Computed values

We ran hybrid DFT (HSE06) on germanium selenide in No. 186 and found that its computed lowest direct bandgap is 2.33 eV. Experimentally, GeSe (Pnma) has a smallest direct gap of 1.15 eV (single crystal, room-temperature absorption).
When Mo1 O5 Tl4 in No. 198 is calculated with hybrid DFT (HSE06), the computed lowest direct bandgap is 3.38 eV and the computed band gap with SOC is 3.13 eV.
When Li1 Mo1 Se2 in No. 2 is calculated with HSE06+D3, the computed lowest direct bandgap is 1.29 eV, the computed band gap with SOC is 1.19 eV, the density ρ is 6.62 g cm⁻³ and the energy relative to competing phases is 63 meV atom⁻¹.
We ran r2SCANh on In2 Li9 N5 in No. 2 and found that its computed lowest direct bandgap is 2.32 eV, its density ρ is 3.71 g cm⁻³ and its energy relative to competing phases is 54 meV atom⁻¹.